When Sn2SSe [Pmm2, No. 25] (lattice parameters set to Pb2SSe values) is calculated with PBE, the mean distance to the nearest neighbour is 2.848 Å and the mean distance from the Sn site to its 6 nearest neighbours is 3.078 Å.
When Mg2HgSeTe2 [P3m1] is calculated with PBEsol, the mean electron effective mass is 0.08 m_e.
We ran revPBE on PdPt3Ge2Si2 [Pm, No. 6] (ε_biax = +1.2% in the (001) plane) and found that its density of states within about 0.2 eV of the Fermi level is 0.257 states/eV per atom.
When LaTi2TaO8 [I-4m2, No. 119] is calculated with MACE-MPA-0 (machine-learned potential), the bulk modulus is 173 GPa.
When HfSiC2 [P3m1, No. 156] is calculated with PBE, the volume is 13 Å³/atom.
We ran PBEsol on B2 VRu [Pm-3m] and found that its formation energy is -0.2 eV/atom.
When FePt2Ni5 [P4/mmm, No. 123] (ε_biax = +0.75% in the (001) plane) is calculated with PET-OMat-S (machine-learned potential), the energy relative to the unstrained cell is 0.992 meV/atom and the mean in-plane stress, positive in tension is 1.715 GPa.
We ran PBEsol on Ti4HfCN4 [R3m, No. 160] (ε_biax = -0.75% in the (0001) plane) and found that its volume is 10 Å³/atom.
We ran PBEsol on wurtzite AlAs (remark: without LO-TO splitting) and found that its highest zone-center phonon frequency is 357 cm-1. As measured, AlAs (zinc blende, F-43m) has a highest zone-centre phonon of 363 cm⁻¹ (Raman).
We ran TPSS on In2AsSb [P4mm, No. 99] (relaxed from a Pmm2 structure) (remark: doubtful: it includes the strain energy of another functional's geometry) and found that its energy relative to the P4mm structure is 0.02 meV/atom.
When In2GaP2As [P3m1, No. 156] is calculated with LDA, the shear modulus (Hill average) is 36.76 GPa, the Young's modulus (Hill average) is 94.05 GPa, the elastic constant C11 is 126.0 GPa, the elastic constant C12 is 46.01 GPa and the elastic constant C13 is 39.03 GPa.
When NbWTa2S3Te3Se2 [P3m1] (-1% biaxial strain in the (0001) plane) is calculated with rVV10, the lattice constant a is 3.462 Å, the lattice constant c is 26.48 Å, the density is 7.705 g/cm³, the mean distance to the nearest neighbour is 2.612 Å, the shortest distance from W to its first shell of neighbours is 2.587 Å and the longest distance from W to its first shell of neighbours is 2.756 Å.